DFT results

According to HSE06, Bi2TeS2 (No. 160) has a calculated Eg of 1.3 eV.
At the r²SCAN level, Tl3BiO3 (P213) shows a calculated Eg of 2.3 eV.
According to r²SCAN, Pt2Ga3 (No. 164) has a calculated Eg of 0.0 eV.
At the r²SCAN level, Ho8Th (No. 139) (remark: 4f levels left out) shows a calculated Eg of 0.0 eV.
According to HSE06, Ta2VN5 (No. 63) has a calculated Eg of 1.5 eV.
According to r2SCAN+rVV10, Sc2BeSi3 (No. 191) has a calculated Eg of 0.0 eV.
As measured, Ga2O3 (beta, monoclinic, C2/m) has a band gap of 4.85 eV. At the G0W0 with spin-orbit coupling level, Ga2O3 (No. 36) shows a calculated Eg of 5.4 eV.
At the HSE06 level, KReO4 (No. 141) shows a calculated Eg of 5.8 eV.
According to r²SCAN, CrUTiO6 (No. 149) has a calculated Eg of 1.5 eV.
According to DD-RSH-CAM, LiAl2PS2 (No. 36) has a calculated Eg of 4.0 eV.
According to HSE06, ordered Mg0.5Cd0.5S (No. 156) has a calculated Eg of 2.6 eV.
According to HSE06, BiInS2 (R-3m) (remark: without spin-orbit coupling) has a calculated Eg of 0.0 eV.
At the r²SCAN level, SrCN2 (No. 58) shows a calculated Eg of 3.7 eV.
At the r²SCAN level, Co4Be3Al (Im-3m) shows a calculated Eg of 0.0 eV.
In the lab, NaF (Fm-3m) shows a band gap of 11.5 eV. At the r²SCAN level, B2 NaF shows a calculated Eg of 7.1 eV.
Experiment gives MgSiP2 (I-42d) a band gap of 2.03 eV (chalcopyrite). At the GW (G0W0 from r2SCAN) level, chalcopyrite MgSiP2 (start: r²SCAN) shows a calculated Eg of 2.3 eV.